{"formula": "BiSbSeTe2", "sg": "P1, #1", "case": "neutral vacant tellurium site (Va_Te) (next to 3 Bi and 3 Sb), 30 atoms per supercell, pure elements as reference", "xc": "PBE+D3(BJ)", "formation energy [eV]": 1.63}
{"formula": "zinc blende Si0.5Ge0.5", "sg": "F-43m, #216", "case": "(110) surface plane, 7.9 Å film with H-terminated surfaces", "xc": "DFT (PBEsol)", "ionization energy [eV]": 4.54}
{"formula": "lithium niobite (LiNbO2)", "case": "substitutional fluorine on the oxygen site (F_O), sublattice concentration 1/16", "xc": "SevenNet-0+D3(BJ) (machine-learned potential)", "substitution energy [eV]": 0.46}
{"formula": "Cr2GaC MAX phase", "case": "substitutional nitrogen on the carbon site (N_C), 25% N substitution", "xc": "r2SCAN meta-GGA", "lattice constant a [Å]": 2.859, "lattice constant c [Å]": 12.38, "mean distance from the doped site to its 6 nearest neighbours [Å]": 1.941, "change in volume per atom [%]": 0.155}
{"formula": "ordered PbS0.5Se0.5", "sg": "R-3m, #166", "case": "neutral vacant selenium site (Va_Se), cell size N_atoms = 28", "xc": "DFT (PBE)", "mean outward shift of the defect site's first shell of neighbours [Å]": -0.074, "largest shift of a host atom [Å]": 0.080}
{"formula": "L10 PdPt", "sg": "P4/mmm", "xc": "DFT (PBE)", "remark": "doubtful", "density of states within about 0.4 eV of the Fermi level [states/eV per atom]": 1.582}
{"formula": "θ-Al2O3", "xc": "HSE06@PBE", "calculated widest gap near the Fermi level [eV]": 6.291, "calculated gap between filled and empty levels [eV]": 6.291, "observed": "band gap 7.4 eV (θ)"}
{"formula": "Cd2SeTe", "sg": "P3m1", "case": "neutral Cd vacancy (site 2 of 6), 36-atom cell", "xc": "DFT (PBEsol)", "remark": "doubtful", "net spin moment of the cell [μB]": 0.207, "largest spin moment on one atom [μB]": 0.056}
{"formula": "TaS2", "case": "substitutional phosphorus on the sulfur site (P_S) in a sheet, sublattice concentration 1/24", "xc": "DFT (PBEsol)", "remark": "doubtful", "density of states within about 0.4 eV of the Fermi level [states/eV per atom]": 0.599}
{"formula": "ordered Cd0.5Zn0.5S", "sg": "P3m1, #156", "case": "neutral vacant sulfur site (Va_S) (next to 3 Cd and 1 Zn), cell size N_atoms = 36", "xc": "PBE0@PBE", "calculated widest gap near the Fermi level [eV]": 3.803, "calculated gap between filled and empty levels [eV]": 3.803}
{"formula": "c-BN", "case": "(110) surface plane, slab thickness = 5.1 Å", "xc": "revTPSS", "surface energy [J/m²]": 2.80}
{"formula": "In6As5Sb", "sg": "P3m1, #156", "case": "substitutional germanium on the arsenic site (Ge_As) (site 1 of 5), sublattice concentration 1/15", "xc": "DFT (PBEsol)", "substitution energy [eV]": 1.04}
{"formula": "MoCoSi", "sg": "F-43m", "case": "(110) surface, 5.9 Å film", "xc": "DFT (PBE)", "density of states within about 0.2 eV of the Fermi level [states/eV per atom]": 0.617}
{"formula": "defect chalcopyrite CdGa2Se4", "xc": "DFT (PBEsol)", "density [g/cm³]": 5.330, "mean distance to the nearest neighbour [Å]": 2.453, "lattice constant a [Å]": 5.728, "lattice constant c [Å]": 10.78, "mean distance from Ga to its 4 nearest neighbours [Å]": 2.424, "observed": "density 5.32 g/cm³ (defect chalcopyrite), a = 5.743, c = 10.756 Å (structure refinement)"}
{"formula": "Ga4Al2P3N3", "sg": "C222, #21", "xc": "DFT (PBEsol)", "bulk modulus [GPa]": 123}
{"formula": "HfSnSO3", "sg": "Cm", "xc": "r2SCAN meta-GGA", "formation energy [eV per atom]": -2.28}
{"formula": "BaTiO3", "sg": "Pm, #6", "case": "substitutional lanthanum on the barium site (La_Ba), sublattice concentration 1/6", "xc": "PW91", "remark": "doubtful: it includes the strain energy of another functional's geometry", "substitution energy [eV]": -0.80}
{"formula": "Ag2CuAl2", "sg": "Immm, #71", "case": "neutral vacant copper site (Va_Cu), cell size N_atoms = 35", "xc": "r2SCAN meta-GGA", "density of states within about 0.4 eV of the Fermi level [states/eV per atom]": 0.302}
{"formula": "Sc2MgO4", "sg": "Fd-3m", "case": "neutral Sc vacancy, 28-atom cell", "xc": "AM05", "calculated widest gap near the Fermi level [eV]": 3.632, "calculated gap between filled and empty levels [eV]": 0.000}
{"formula": "A15 Nb3Ga", "sg": "Pm-3n, #223", "xc": "PW91", "density of states within about 0.4 eV of the Fermi level [states/eV per atom]": 1.235}
{"formula": "ordered Zn0.25Cd0.75O", "sg": "P-43m, #215", "case": "substitutional aluminum on the zinc site (Al_Zn), sublattice concentration 1/4", "xc": "DFT (PBE)", "remark": "doubtful", "substitution energy [eV]": -4.11}
{"formula": "WMoS3Se", "sg": "P3m1", "case": "neutral S-on-Se antisite, 24-atom cell", "xc": "rev-vdW-DF2", "calculated widest gap near the Fermi level [eV]": 0.866, "calculated gap between filled and empty levels [eV]": 0.866}
{"formula": "Hf5ZrN6", "sg": "P2/m, #10", "case": "neutral vacant hafnium site (Va_Hf) (site 3 of 3), cell size N_atoms = 24", "xc": "DFT (PBEsol)", "density of states within about 0.4 eV of the Fermi level [states/eV per atom]": 0.249}
{"formula": "ordered AlTa0.5Nb0.5O4", "sg": "Pnc2, #30", "case": "neutral vacant tantalum site (Va_Ta), cell size N_atoms = 48", "xc": "r2SCAN+D3(BJ)", "calculated widest gap near the Fermi level [eV]": 1.685, "calculated gap between filled and empty levels [eV]": 0.832}
{"formula": "Si3GeSn2", "sg": "P3m1, #156", "case": "neutral vacant silicon site (Va_Si) (next to 3 Ge and 1 Si), 24 atoms per supercell, pure elements as reference", "xc": "DFT (PBEsol)", "formation energy [eV]": 1.63}
{"formula": "beta-PtI2", "case": "(110) surface plane, slab thickness = 10.3 Å", "xc": "r2SCAN meta-GGA", "ionization energy [eV]": 5.46}
{"formula": "Nb6AsP5", "sg": "Imm2", "xc": "DFT (PBE)", "density of states within about 0.4 eV of the Fermi level [states/eV per atom]": 0.269}
{"formula": "2H-MoS2", "sg": "P63/mmc", "case": "Sc substituting for Mo, under +0.75% of biaxial strain in the (0001) plane, 1 in 8", "xc": "PBE+D3(BJ)", "remark": "doubtful", "net spin moment of the cell [μB]": 0.156, "largest spin moment on one atom [μB]": 0.022}
{"formula": "CSi2", "sg": "C2/m", "case": "(010) surface, 9.7 Å film", "xc": "Tersoff (force field)", "surface energy [J/m²]": 1.53}
{"formula": "Mg3CdH6F2", "sg": "Amm2", "xc": "PBE+D3(BJ)", "hole mass (harmonic mean over directions) [m_e]": 0.913}
{"formula": "tetragonal PbTiO3", "sg": "P4mm, #99", "case": "substitutional antimony on the titanium site (Sb_Ti), doped at 1 in 8, biaxially strained by +2% in the (001) plane", "xc": "DFT (PBEsol)", "calculated widest gap near the Fermi level [eV]": 2.010, "calculated gap between filled and empty levels [eV]": 0.000}
{"formula": "Li3AgCl3Br", "sg": "I4mm, #107", "case": "(100) surface plane, slab thickness = 7.8 Å", "xc": "HSE06@PBE", "ionization energy [eV]": 7.09}